| compound | space group | system | theory | result | measured |
|---|---|---|---|---|---|
| Rb2GeSbOS3I | P21 | - | r2SCAN+rVV10 | crystal density 3.79 g cm⁻³; cohesive energy per atom 3.55 eV/atom | - |
| Sc21Zr6N26 | R-3m | - | r²SCAN | modulus of rigidity 167 GPa; modulus of elasticity 399 GPa | - |
| MgZrH4 | R3m, rhombohedral | - | r²SCAN | crystal density 3.72 g cm⁻³; energy relative to the most stable decomposition products 22 meV per atom; cohesive energy per atom 3.23 eV/atom; density of states at the Fermi energy 0.10 per eV per atom | - |
| Mg5Ag2P4 | I-42m | (110) surface | r²SCAN | surface energy 0.8 J/m² | - |
| Mg3Si2Te6 | R-3 | (0001) surface | r2SCAN+rVV10 | surface energy 0.4 J/m² | - |
| Sr3CaHgSi | P21/m | - | r²SCAN | modulus of rigidity 16 GPa; modulus of elasticity 40 GPa | - |
| zincblende GaAs | F-43m, cubic | - | HSE06+D3 | computed energy band gap 1.6 eV | band gap = 1.43 eV (zincblende) |
| HgCl2 | P63/mmc | - | HSE06+D3 | computed smallest direct gap 4.14 eV; crystal density 4.17 g cm⁻³; energy relative to the most stable decomposition products 230 meV per atom | HgCl2 (Pnma): optical gap = 4.45 eV (300 K, optical absorption edge), density = 5600 kg/m³ |